At the TM level, SnTaZrS6 (Cm, monoclinic) (biaxial ε∥ = +1%, (001) plane) shows a D(E) averaged from about 0.2 eV below to about 0.2 eV above EF of 0.273 states/eV per atom.
At the DFT-PBEsol level, Y4S3O4 (Amm2) shows a hole eff. mass (directional harmonic avg.) of 0.873 mₑ.
According to r²SCAN+D3(BJ), Bi4Cu2Ba (Cmmm, orthorhombic) has a D(E) averaged from about 0.2 eV below to about 0.2 eV above EF of 0.449 states/eV per atom.
At the r²SCAN+rVV10 level, C2N2O6S2 (C2/c, monoclinic) (at 1.5 gigapascals) (remark: doubtful) shows a hole eff. mass (directional harmonic avg.) of 7.059 mₑ.
At the DFT (r2SCAN) level, CoTaP (Pnma, orthorhombic) shows a volume per atom of 12.5 A^3/atom.
According to SevenNet-0 (machine-learned potential), MoMn3Nb2 (R-3m, rhombohedral) has an enthalpy of formation of -0.15 eV/atom.
When PtZnF6 (R-3) is measured, the volume is 12.37 Å³/atom (diffraction). According to DFT (r2SCAN), PtZnF6 (P-31c, trigonal) has a volume per atom of 12.1 A^3/atom.
According to DFT-PBEsol, IrCr2 (Cmcm, orthorhombic) (biaxial ε∥ = +1.5%, (001) plane) has an elastic strain energy of 6.499 meV/atom and an average in-plane stress (tensile positive) of 5.796 GPa.
According to DFT (r2SCAN), V7Ru (I4/mmm) (-4.5% uniaxial strain along [001]) has a volume per atom of 13.0 A^3/atom.
At the DFT (LDA) level, a sheet of PbFI (remark: doubtful) shows a hole eff. mass (directional harmonic avg.) of 0.439 mₑ.
At the LAK level, Zn2CoFe5 (Pbam, orthorhombic) shows a net magnetization of 1.85 Bohr magnetons per atom.
According to PET-OMAD-S (machine-learned potential), WV3Ta4 (P4/mmm, tetragonal) has a lowest zone-center optical phonon frequency (negative if imaginary) of 37.23 cm⁻¹.